Calculated properties

| crystal | symmetry | system | experimental value | theory | remark | calculated band gap E_g [eV] |
|---|---|---|---|---|---|---|
| Cu2InAlO4 | P-3m1 | (10-10) surface, 5.4 Å film | - | PBE+U+D3(BJ) | - | 0.8 |
| Mo3Sn | P63/mmc | (0001) surface, 7.0 Å film | - | DFT-PBE | - | 0.0 |
| FeGa3 | P42/mnm | (001) surface, 13.2 Å film | - | DFT-PBEsol | doubtful | 0.0 |
| In4Se3S | Cm | - | - | r2SCAN+rVV10 | - | 0.8 |
| Co3Ru | P63/mmc | (0001) surface, 6.0 Å film | - | DFT-PBEsol | - | 0.0 |
| (10-10)-oriented Al5InSb6 surface | P31m | 19.6 Å film | - | PBE+D4 | - | 0.9 |
| ZnSe | - | film with its surfaces parallel to the (10-10) planes, about 10 Å thick | - | DFT-PBE | - | 1.8 |
| HfZrS4 | C2/m | two-dimensional (2D) nanosheet, 3 layers | - | PBE0@PBE | - | 2.6 |
| In3GaP4 | Cm | (010) surface, 6.1 Å film | In0.75Ga0.25P (P63mc): band gap 1.6 eV (nanostructure, 10 K, photoluminescence assigned to band-to-band emission) | DFT-PBEsol | - | 0.5 |
| BP | - | (110) film, about 10 Å thick, with Sb for the outermost P | - | DFT-PBEsol | - | 0.0 |
| TcO2 | P21/c | - | - | DFT-PBEsol | - | 0.0 |
| (11-20)-oriented Al2O3 surface | R-3 | 9.6 Å film | bulk Al2O3 (phase not stated): band gap 8.7 eV (approximate value) | HSE06@PBE | - | 5.4 |
| (110)-oriented rocksalt LaAs surface | - | 6.6 Å film | - | DFT-r2SCAN | - | 0.0 |
| Ga3PAsSb | Imm2 | - | - | WC | doubtful: the gap is so narrow that the bands may be crossed or inverted | 0.0 |
| 3R-MoS2 | R3m | sheet, 4 layers | - | PBE+D3(BJ) | - | 0.9 |
| Ga4AlAs5 | I-4 | - | Al0.2Ga0.8As (alloy, F-43m): band gap 1.76 eV (film, low temperature, -400 mV bias, photocurrent onset) | HSE06@PBE | - | 1.4 |
| cuprostibite (Cu2Sb) | - | - | band gap 0 eV (a metal, no gap) | vdW-DF2 | - | 0.0 |
| In2SeS | R3m | - | - | PBE0@PBE | - | 1.8 |
| (100)-oriented beta-Ga2O3 surface | C2/m | 5.9 Å film | bulk Ga2O3 (β, C2/m): optical gap 4.7 eV (single crystal, (100) face, UV transmission) | HSE06@PBE | - | 4.2 |
| wurtzite CdO | P63mc | (10-10) surface, 9.4 Å film | bulk CdO (Fm-3m): optical gap 2.5 eV (direct) | DFT-PBEsol | - | 0.4 |
| Ag | - | film with its surfaces parallel to the (111) planes, about 9 Å thick | - | DFT (LDA) | - | 0.0 |
| BiSbSe2Te | R3m | two-dimensional (2D) nanosheet, 2 layers | bulk BiSbSe2Te (tetradymite solid solution, R-3m): band gap 0.3 eV (77 K, scanning tunneling spectroscopy) | DFT-PBEsol | - | 0.6 |
| FePS3 | C2/m | two-dimensional (2D) nanosheet, 1 layer | - | DFT (LDA) | - | 0.0 |
| (010)-oriented InGa2P3 surface | Imm2 | 17.7 Å film | - | DFT-PBEsol | - | 0.8 |
| beta-Al2TiO5 | - | - | - | PBE0 | - | 5.5 |
| Ge7SnSi2 | Imm2 | - | - | PBE0@PBE | - | 1.3 |
| (110)-oriented TiNbSi4 surface | F222 | 6.3 Å film | - | r2SCAN+rVV10 | - | 0.0 |
| stolzite (PbWO4) | - | (001) surface, 8.9 Å film | bulk PbWO4 (scheelite, I41/a): band gap 3.9 eV | PBE0@PBE | - | 5.0 |
| AlCl3 | C2/m | two-dimensional (2D) nanosheet, 1 layer | - | HSE06@PBE | - | 7.0 |
| (110)-oriented cubic BN surface | - | 7.7 Å film | bulk BN (cubic, F-43m): band gap 6.0 eV | PBE0@PBE | - | 4.6 |
| KAlF4 | P4/mbm | - | - | GW (G₀W₀@PBE) | - | 11.5 |
| ScAlN2 | P3m1 | (11-20) surface, 8.3 Å film | - | DFT-PBEsol | - | 2.2 |